YTiRuO$_{6}$ in P2$_{1}$/m, monoclinic by r²SCAN → heat of formation -2.61 eV/atom
CaYCu2Sn2 in P3m1 by r²SCAN → heat of formation -0.57 eV/atom
ScTi$_{4}$B$_{6}$C$_{2}$ in R$\bar{3}$m, rhombohedral by r²SCAN → heat of formation -1.02 eV/atom
B$_{2}$F$_{4}$ in P2$_{1}$/c, monoclinic by HSE06+D3 → heat of formation -2.46 eV/atom
CuBe4O4F in R-3m by r2SCAN+U → heat of formation -2.74 eV/atom
Li2CrTi9N12 in Cmmm by r²SCAN → heat of formation -1.71 eV/atom
TiTaVO$_{6}$ in P4$_{2}$nm, tetragonal by r²SCAN → heat of formation -3.08 eV/atom
ZrSnO4 in Pmmm by r²SCAN → heat of formation -2.77 eV/atom
Zn2Sn3O8 in C2/m by r2SCANh → heat of formation -1.72 eV/atom
HfGeTe$_{4}$ in Pm, monoclinic by rev-vdW-DF2 → heat of formation -0.44 eV/atom
Gd$_{6}$CoTe$_{2}$ in P$\bar{6}$2m, hexagonal by r²SCAN → heat of formation -0.72 eV/atom
Sr$_{3}$Ti$_{3}$O$_{8}$ in Pmmm, orthorhombic by r²SCAN → heat of formation -3.30 eV/atom
VBe$_{2}$C$_{2}$ in P$\bar{3}$m1, trigonal by r²SCAN → heat of formation -0.33 eV/atom
Fe$_{2}$CoGa in F$\bar{4}$3m, cubic by r²SCAN → heat of formation -0.12 eV/atom
ScAg$_{8}$As in Cmcm, orthorhombic by r²SCAN → heat of formation -0.24 eV/atom
Rb$_{4}$NaEr$_{2}$(SeO$_{3}$)F$_{9}$ in R3m, rhombohedral by r2SCAN+rVV10 → heat of formation -3.22 eV/atom
W2CuGaAl4 in P2221 by r²SCAN → heat of formation -0.16 eV/atom
Sr2AlTaO6 in R-3m by HSE06 → heat of formation -3.14 eV/atom
Be2SiO4 in I-4 by r²SCAN → heat of formation -2.90 eV/atom [experimental value: Be2SiO4 (R-3): formation enthalpy = -2117 kJ/mol (298 K, NIST-JANAF thermochemical tables)]
PoO$_{2}$ in P4$_{2}$/mmc, tetragonal by r²SCAN → heat of formation -0.66 eV/atom [experimental value: PoO2 (Fm-3m): formation enthalpy = -60 kcal/mol, or -0.867 eV/atom (298 K)]
Mg$_{4}$Al$_{11}$Ge$_{4}$BN$_{20}$ in P1, triclinic by r²SCAN → heat of formation -1.20 eV/atom
HfZnGa$_{2}$ in P4/mmm, tetragonal by r²SCAN → heat of formation -0.43 eV/atom
Sr5Ga6O14 in P21/c by r²SCAN → heat of formation -2.56 eV/atom
Li2ZrWN4 in Pc by r²SCAN → heat of formation -1.12 eV/atom